Computed values

r2SCAN meta-GGA gives YInTeO6 in P312 a theoretical minimum direct band gap with spin-orbit coupling of 3.72 eV.
r2SCAN meta-GGA gives RaCa<sub>2</sub>In<sub>6</sub>O<sub>12</sub> in P-6 a theoretical minimum direct band gap with spin-orbit coupling of 2.69 eV.
r2SCAN meta-GGA predicts that aluminum antimonate in Cmmm has a theoretical minimum direct band gap with spin-orbit coupling of 2.71 eV.
r2SCAN meta-GGA gives CsNaThF<sub>6</sub> in P-3 a theoretical minimum direct band gap with spin-orbit coupling of 7.33 eV.
r2SCAN meta-GGA predicts that NaYW2O8 in I-4 has a theoretical minimum direct band gap with spin-orbit coupling of 4.33 eV.
r2SCAN+rVV10 predicts that TlGeSbO<sub>4</sub> in P2<sub>1</sub>/m has a theoretical minimum direct band gap with spin-orbit coupling of 3.17 eV.
r2SCAN+rVV10 predicts that Mg<sub>2</sub>SnI<sub>6</sub> in C2/m has a theoretical minimum direct band gap with spin-orbit coupling of 2.59 eV.
r2SCAN+rVV10 gives Y<sub>2</sub>PoS<sub>2</sub> in P-3m1 a theoretical minimum direct band gap with spin-orbit coupling of 1.72 eV.
r2SCAN meta-GGA gives Hf<sub>2</sub>ON<sub>2</sub> in P1 a theoretical minimum direct band gap with spin-orbit coupling of 1.72 eV.
r2SCAN meta-GGA predicts that CsAc<sub>2</sub>(IO<sub>6</sub>)(O<sub>2</sub>) in P2/m has a theoretical minimum direct band gap with spin-orbit coupling of 2.82 eV.
r2SCAN+rVV10 gives ordered Mg<sub>0.25</sub>Zn<sub>0.75</sub>Te in I-42m a theoretical minimum direct band gap with spin-orbit coupling of 1.74 eV. Measurements on Mg0.25Zn0.75Te (alloy, F-43m) find a band gap of 2.4 eV (UV-vis-NIR transmittance).
r2SCAN meta-GGA predicts that CsThReN<sub>4</sub> in P2<sub>1</sub>/m has a theoretical minimum direct band gap with spin-orbit coupling of 2.76 eV.